Simulation summary

1. WMo3Te8 in Imm2, -1% biaxial strain in the (010) plane: rev-vdW-DF2 calculated energy band gap 0.72 eV
2. monoclinic Cu$_2$As$_2$O$_7$ (copper(II) pyroarsenate) in C2, (100) biaxial strain, ε = +1%: GGA-PBE (remark: not the ground state) calculated energy band gap 0.00 eV
3. hexagonal intermetallic Al$_3$Sn in P6$_3$/mmc: GGA-PBE calculated energy band gap 0.00 eV
4. rhombohedral ScInN$_2$ (scandium indium nitride) in R$\bar{3}$m, (0001) biaxial strain, ε = +1.6%: HSE03 calculated energy band gap 2.96 eV
5. orthorhombic AlAgOSe in Pmm2, pressure: 2 GPa: revPBE+D3(BJ) calculated energy band gap 0.00 eV
6. orthorhombic VSiCSn in Pmm2: rSCAN (remark: not the ground state; doubtful) calculated energy band gap 0.00 eV
7. GaBN2 in P3m1, +0.8% biaxial strain in the (0001) plane: HSE06@PBE calculated energy band gap 4.47 eV
8. tetragonal PbRbBr$_2$I in P4/mmm: GW (G0W0 from PBE) calculated energy band gap 2.32 eV
9. InAl3AsBi3 in Cm: DFT-LDA calculated energy band gap 0.00 eV
10. Na2PdC2 in P-3m1, -2% biaxial strain in the (0001) plane: HSE06@PBE calculated energy band gap 1.54 eV [measured: unstrained Na2PdC2 (P-3m1): smallest direct gap = 2.09 eV (powder, diffuse reflectance)]
11. NiCuAl2 in Imm2, +1% uniaxial strain along [001], other dimensions held: GGA-PBE calculated energy band gap 0.00 eV
12. CsCl-type IrGa in Pm-3m, on the lattice of IrAl: r²SCAN calculated energy band gap 0.00 eV
13. GaAlO3 in R3: PBE+D3 calculated energy band gap 3.91 eV [measured: GaAlO3 (alloy, R-3c): band gap = 6.45 eV (film, XPS energy-loss onset)]
14. Y2SiGeO7 in Cm, -3% uniaxial strain along [010]: DFT-LDA calculated energy band gap 4.37 eV
15. monoclinic NaHSeO$_4$ (sodium biselenate) in P2$_1$/c: HSE06@PBE calculated energy band gap 5.78 eV
16. ideal β-cristobalite germanium oxide, (110) biaxial strain, ε = +1%: HSE06@PBE calculated energy band gap 4.18 eV [measured: unstrained GeO2 (rutile, P42/mnm): band gap = 4.68 eV (10 K, optical absorption)]
17. monoclinic In$_5$P$_3$As$_2$ in Cm, -1.5% [001] uniaxial strain: GGA-PBE (remark: doubtful: the gap is so narrow that the bands may be crossed or inverted) calculated energy band gap 0.04 eV [measured: In5P3As2 (alloy, F-43m): band gap = 0.93 eV (film, 4 K, photoluminescence)]
18. InGaAlN3 in Cm, -1.5% biaxial strain in the (001) plane: WC calculated energy band gap 1.40 eV
19. trigonal Al$_2$Ga$_4$N$_3$As$_3$ in P3m1, (0001) biaxial strain, ε = -1%: GGA-PBEsol calculated energy band gap 0.00 eV
20. GeS, sheet, +0.75% uniaxial strain along a shortest lattice vector: revPBE+SOC calculated energy band gap 1.80 eV
21. monoclinic Cu$_4$O$_2$SeS in P2, (001) biaxial strain, ε = -2.25%: PBE+D3(BJ)+U calculated energy band gap 0.00 eV
22. hexagonal intermetallic SrIn$_2$ in P6$_3$/mmc: PW91 calculated energy band gap 0.00 eV
23. trigonal TaNbC$_2$ (tantalum niobium carbide) in P3m1, at the lattice parameters of TaNbN$_2$: GGA-PBEsol calculated energy band gap 0.00 eV
24. KLiH₂Te₂ in Pm, +0.8% uniaxial strain along [001]: GGA-PBE calculated energy band gap 2.31 eV